Computed values

Task: estimate the DFT-PBEsol result for hexagonal iron monoarsenide (P6₃/mmc).
Answer: magnetization M 0.41 μB/atom

Task: estimate the DFT-PBE result for Sc3AlO6 (R3) (on the lattice of In3AlO6).
Answer: mean nearest-neighbor separation 2.049 angstrom and average Sc-site bond length (6 nearest neighbors) 2.193 angstrom

Q: What does PBE+D3 give for rhombohedral BiSbSeTe₂ (R3m) (remark: without LO-TO splitting)?
A: The highest-frequency Γ mode without LO–TO splitting is 173 cm-1.

Q: What does optB88-vdW give for orthorhombic ZrTiN₂I₂ (Pmm2) (uniaxial strain ∥ [100]: -2.4%)?
A: The V/N is 22.7 Å³/atom.

Q: What does rigid-ion Morse (force field) give for cubic barium metastannate (Pm-3m)?
A: The V/N is 14.0 Å³/atom.
In the lab, it shows a volume of 13.87 Å³/atom (diffraction).

Q: What does SevenNet-l3i5 (machine-learned potential) give for orthorhombic tin antimonide (Pmna) (biaxial ε_∥ = -3%, (001) plane)?
A: The V/N is 28.0 Å³/atom.
When unstrained SnSb (Fm-3m) is measured, the volume is 28.79 Å³/atom (diffraction).

Q: What does DFT-r2SCAN give for hexagonal tungstia (P6/mmm) (remark: doubtful)?
A: The theoretical energy band gap is 0.95 eV.
When WO3 (hexagonal, P6/mmm) is measured, the band gap is 2.74 eV (nanostructure, UV-vis diffuse reflectance).

Q: What does WC give for a nanosheet of zirconium chloronitride?
A: The theoretical minimum direct energy gap is 2.087 eV.

Task: estimate the PBE+U result for a nanosheet of VSSe (under an in-plane biaxial strain of +1%).
Answer: magnetization M 0.33 μB/atom

Q: What does DFT-PBEsol give for Na2FI (R-3m)?
A: The V/N is 22.0 Å³/atom.

Task: estimate the rev-vdW-DF2 result for ZnBi2Te4 (R-3m).
Answer: E_form -0.21 eV atom⁻¹

Task: estimate the DFT-PBE result for trigonal Al₂AsP (P3m1).
Answer: softest optical mode frequency at q = 0 (negative if unstable) 87.42 cm-1

Task: estimate the DFT-PBEsol result for YSc3O6 (R3) (remark: doubtful).
Answer: electron effective mass m* 1.61 mₑ

Q: What does DFT-PBE give for HfTaNbTiO8 (Cmm2)?
A: The E_form is -2.93 eV atom⁻¹.

Q: What does DFT-PBEsol give for monoclinic Sc₃Al₂N₅ (C2/m) (uniaxial strain ∥ [100]: +0.75%)?
A: The E_strain is 0.717 meV per atom and the stress along the uniaxial loading direction (positive for tension) is 3.221 GPa.

Q: What does DFT-PBE give for tetragonal V₃Ir₅C₂ (P4/mbm)?
A: The magnetization M is 0.00 μB/atom.

Q: What does GW (G0W0@LDA) give for hexagonal WMoS₄ (P-6m2) (biaxial ε_∥ = +0.75%, (0001) plane)?
A: The theoretical energy band gap is 1.29 eV.
Experiment gives unstrained WMoS4 (alloy, P63/mmc) a band gap of 1.4 eV (photoluminescence at ambient conditions).

Task: estimate the PET-OMAD-S (machine-learned potential) result for orthorhombic TiWO₅ (Amm2) (remark: without LO-TO splitting).
Answer: highest-frequency Γ mode without LO–TO splitting 838 cm-1

Task: estimate the DFT-r2SCAN result for TiPS3 (R-3).
Answer: DOS within ~0.2 eV of E_F 0.244 states/eV per atom, near-E_F spin polarization -37.85 % and max. atomic spin moment m_s 0.850 Bohr magnetons

Task: estimate the DFT-PBE result for rhombohedral In₂GaAlSe₆ (R3) (-1.5% axial strain along [11-20] at fixed cross-section) (remark: doubtful: the k-mesh, or the interpolation on it, may be too coarse).
Answer: DOS within ~0.2 eV of E_F 0.015 states/eV per atom

Q: What does DFT-r2SCAN give for orthorhombic NbW₃C₂N₂ (Pmm2) (biaxial ε_∥ = +2%, (001) plane)?
A: The first-shell C bond distance (max.) is 2.279 angstrom and the strain along the (001) plane normal is -1.009 %.

Q: What does DFT-PBE give for monoclinic In₄GeO₈ (C2/m) (remark: doubtful)?
A: The orientationally averaged effective hole mass (harmonic average) is 6.223 mₑ.

Q: What does rev-vdW-DF2 give for monoclinic WMo₃SeTe₇ (Pm) (biaxial ε_∥ = +1.6%, (001) plane)?
A: The V/N is 25.3 Å³/atom.

Task: estimate the SevenNet-0 (machine-learned potential) result for rhombohedral ScMnC₂ (R-3m) (remark: doubtful: it relaxed to a cell whose proportions differ from the given one's by over 8%).
Answer: VRH shear modulus G 76.78 GPa, isotropic Young's modulus in the Voigt–Reuss–Hill (VRH) scheme 205.1 GPa, elastic modulus C11 315.8 GPa, elastic modulus C12 178.9 GPa, elastic modulus C13 162.3 GPa and elastic modulus C33 250.3 GPa